Simulation summary

Q: What does HSE06 give for a (001)-oriented cubic TiMnF$_6$ surface in Fm$\bar{3}$m (15.8 Å film)?
A: The maximum spin magnetic moment on a single atom is 4.454 μ_B.

Task: estimate the PBEsol result for a neutral Sr-on-Te antisite in SrTeO4 in C2/c (24-atom cell) (remark: doubtful: two programs disagree under PBEsol).
Answer: maximum spin magnetic moment on a single atom 0.610 μ_B

As measured, FeNaCs2Cl6 (Fm-3m) has an ordered moment of 3.4 μB (for Fe, 1.5 K, neutron powder diffraction).
Task: estimate the AM05 result for tetragonal FeNaCs$_2$Cl$_6$ in I4/mmm.
Answer: maximum spin magnetic moment on a single atom 3.917 μ_B

Measurements on Ba2IrO4 (I4/mmm) find an ordered moment of 0.34 μB (for Ir, muon spin rotation).
Task: estimate the r2SCAN result for Ba2IrO4 in P4/mmm (remark: not the ground state).
Answer: maximum spin magnetic moment on a single atom 1.355 μ_B

Q: What does LDA+U give for orthorhombic CuCoC$_8$N$_{12}$ in Cmmm (remark: not the ground state; doubtful)?
A: The maximum spin magnetic moment on a single atom is 2.395 μ_B.

Q: What does optPBE-vdW give for the (0001) surface of NpI3 in P63/m (6.8 Å film) (remark: not the ground state)?
A: The maximum spin magnetic moment on a single atom is 4.058 μ_B.

Task: estimate the HSE06 result for a (11$\bar{2}$0)-oriented rhombohedral SnMnTl$_2$Cl$_6$ surface in R$\bar{3}$ (11.1 Å film) (remark: not the ground state).
Answer: maximum spin magnetic moment on a single atom 4.527 μ_B

Q: What does PBEsol give for the (11-20) surface of KGdS2 in R-3m (4.0 Å film)?
A: The maximum spin magnetic moment on a single atom is 6.797 μ_B.

Task: estimate the HSE06 result for a (010)-oriented triclinic VO$_2$ surface in P$\bar{1}$ (15.0 Å film).
Answer: maximum spin magnetic moment on a single atom 1.556 μ_B

Q: What does HSE06 give for the (10-10) surface of BaV2CoO8 in P-3 (13.4 Å film)?
A: The maximum spin magnetic moment on a single atom is 1.024 μ_B.

Q: What does vdW-DF-cx give for a (010)-oriented monoclinic Zn$_6$Cu$_2$Mn surface in C2/m (7.6 Å film) (remark: not the ground state)?
A: The maximum spin magnetic moment on a single atom is 3.685 μ_B.

Q: What does HSE06 give for cubic VNbF$_6$ in Fm$\bar{3}$m (remark: not the ground state)?
A: The maximum spin magnetic moment on a single atom is 2.672 μ_B.

Q: What does PBEsol give for a (11$\bar{2}$0)-oriented trigonal CoAs$_2$O$_6$ surface in P$\bar{3}$1m (9.6 Å film) (remark: not the ground state)?
A: The maximum spin magnetic moment on a single atom is 2.554 μ_B.

Q: What does DD-RSH-CAM give for a Bi atom occupying a Te lattice site in orthorhombic CuYCaSTe$_2$ in Cmcm (1 in 12)?
A: The maximum spin magnetic moment on a single atom is 0.214 μ_B.

Task: estimate the SOGGA result for NaZr2TiF11 in C2/m.
Answer: maximum spin magnetic moment on a single atom 1.495 μ_B

Task: estimate the r2SCAN+D3(BJ)-ATM result for monoclinic V$_3$Zn$_2$O$_8$ in C2/m.
Answer: maximum spin magnetic moment on a single atom 1.007 μ_B

Task: estimate the LAK result for tetragonal MnK$_3$H$_5$ in I4/mcm (remark: not the ground state).
Answer: maximum spin magnetic moment on a single atom 4.313 μ_B

Q: What does HSE06 give for the (010) surface of FeNi5 in Cmmm (5.2 Å film)?
A: The maximum spin magnetic moment on a single atom is 3.214 μ_B.

Q: What does HSEsol give for HfNb2Cr2N5 in R3m?
A: The maximum spin magnetic moment on a single atom is 2.615 μ_B.

Task: estimate the r2SCAN result for rhombohedral ReCsF$_6$ in R$\bar{3}$.
Answer: maximum spin magnetic moment on a single atom 1.143 μ_B

Task: estimate the HISS result for a (11-20) film of CuGdO$_2$ (about 7 Å thick (on the ordered crystal's own axes), with Ga for the outermost Gd).
Answer: maximum spin magnetic moment on a single atom 6.932 μ_B

Q: What does r2SCAN give for a Sb atom occupying a Po lattice site (site 2 of 2) in hexagonal Cs$_3$PoSe in P$\bar{6}$ (1 in 6) (remark: doubtful)?
A: The maximum spin magnetic moment on a single atom is 0.729 μ_B.

Task: estimate the r2SCAN result for an In atom occupying a Pt lattice site in rhombohedral PtBa$_4$O$_6$ in R$\bar{3}$c (1 in 4).
Answer: maximum spin magnetic moment on a single atom 0.123 μ_B

Q: What does HSE06 give for tetragonal MnCd$_4$S$_4$Se in I$\bar{4}$?
A: The maximum spin magnetic moment on a single atom is 4.491 μ_B.